Within DFT-HSE06, ordered PbSi0.25Ge0.75 in P3m1 is found to have a formation enthalpy of 0.30 eV per atom.
Within DFT-HSE06, GeTiO4 in Cc is found to have a calculated E_g^dir of 6.131 eV.
Within r²SCAN+SOC, Hf2ZrRh6Ga3 in Immm is found to have a density of electronic states g(E) within roughly 0.4 eV on either side of the Fermi level of 0.286 states/eV per atom.
Al4NAsSb2 in R3m was studied in PET-OMAD-S (machine-learned potential) (remark: without LO-TO splitting), where its maximum zone-center phonon frequency (no LO-TO splitting) equals 690 cm⁻¹.
Within GAM, AlGa5N6 in R3 is found to have a hole conductivity effective mass (directional harmonic mean) of 0.468 mₑ.
Within DFT-r2SCAN, NaScAg2Cl6 in R3 (-0.75% biaxial strain in the (0001) plane) is found to have an out-of-plane strain ε_⊥ for the (0001) orientation of 0.980 %.
Mg3Zn2O5 in I4/mmm (at 6 GPa) was studied in DFT-PBEsol (remark: without LO-TO splitting), where its maximum zone-center phonon frequency (no LO-TO splitting) equals 629 cm⁻¹.
GaAl2N3 in P63mc (at 4 GPa) was studied in DFT-r2SCAN, where its volume change equals -1.834 %.
Within DFT-r2SCAN, A15 V3Pt in Pm-3n (-0.75% uniaxial strain along [110]) is found to have an average volume per atom of 13.6 A^3/atom. In experiments on unstrained V3Pt (Pm-3n), the volume is 13.95 Å³/atom (diffraction).
Within DFT-PBEsol, LiIrIn2 in Fm-3m is found to have a density of electronic states g(E) within roughly 0.2 eV on either side of the Fermi level of 0.364 states/eV per atom, an average Fermi velocity of 8.953 10⁵ m/s, a G_Hill of 43.65 GPa, a modulus of elasticity (Hill average) of 116.6 GPa, an elastic stiffness constant C11 of 143.1 GPa and an elastic stiffness constant C12 of 106.3 GPa.
ZrIrAgIn in F-43m was studied in DFT-HSE06, where its density of electronic states g(E) within roughly 0.2 eV on either side of the Fermi level equals 0.602 states/eV per atom and its average Fermi velocity equals 4.681 10⁵ m/s.
Within DFT (LDA), In2TlAl2Sb5 in Imm2 is found to have a calculated energy band gap of 0.00 eV.
MgTiNiCu in F-43m was studied in MACE-MPA-0 (machine-learned potential), where its G_Hill equals 36.75 GPa, its modulus of elasticity (Hill average) equals 98.87 GPa, its elastic stiffness constant C11 equals 132.0 GPa, its elastic stiffness constant C12 equals 93.62 GPa, its elastic stiffness constant C44 equals 56.71 GPa and its VRH Poisson's ratio equals 0.345.
Within PET-MAD-S 1.6 (machine-learned potential), K2PtF4 in P4/mmm is found to have a G_Hill of 12.61 GPa, a modulus of elasticity (Hill average) of 32.45 GPa, an elastic stiffness constant C11 of 46.45 GPa, an elastic stiffness constant C12 of 16.89 GPa, an elastic stiffness constant C13 of 16.07 GPa and an elastic stiffness constant C33 of 38.43 GPa.
Ga2AlB3N2P4 in Cm (+1.5% biaxial strain in the (001) plane) was studied in DFT-PBEsol, where its average volume per atom equals 13.3 A^3/atom.
SrPdF6 in Fm-3m (under biaxial strain of +2% in the (001) plane) was studied in DFT (LDA), where its average volume per atom equals 19.6 A^3/atom.
Within r²SCAN+rVV10, SnGe3O6 in R3 (at 1 GPa) is found to have a frequency of the lowest Γ-point optical mode (negative values denote imaginary frequencies) of 133.1 cm⁻¹.
CoNiB2 in Pmn21 was studied in DFT-PBEsol, where its formation enthalpy equals -0.39 eV per atom.
Within DD-RSH-CAM, Mg2ZnO3 in Cmc21 is found to have a calculated energy band gap of 6.09 eV.
Ba2RuRhPb2 in P-4m2 was studied in DFT-r2SCAN, where its elastic stiffness constant C33 equals 38.22 GPa, its elastic stiffness constant C44 equals 10.40 GPa, its VRH Poisson's ratio equals 0.276, its longitudinal wave speed c_L in a polycrystal equals 2.738 km s⁻¹, its transverse acoustic velocity v_T in polycrystalline form equals 1.524 km s⁻¹ and its Debye temperature from elastic constants equals 162.8 K.
Within MN12-SX, germanane (GeH) in P-3m1 (with the lattice vectors of SiH) is found to have a calculated energy band gap of 1.35 eV.
Within PET-OMat-S (machine-learned potential), Fe2Co in P-3m1 (under biaxial strain of +3% in the (0001) plane) is found to have a strain energy of 23.55 meV per atom and an average of the two in-plane principal stresses (tension taken as positive) of 10.75 GPa.
Within PBEsol+D3, β-HgS in F-43m (+1% uniaxial strain along [001], other dimensions held) is found to have a strain energy of 0.582 meV per atom and a uniaxial stress σ (positive in tension) of 0.765 GPa.
GaMg2Ge in R3m was studied in DFT-HSE06, where its calculated energy band gap equals 0.00 eV.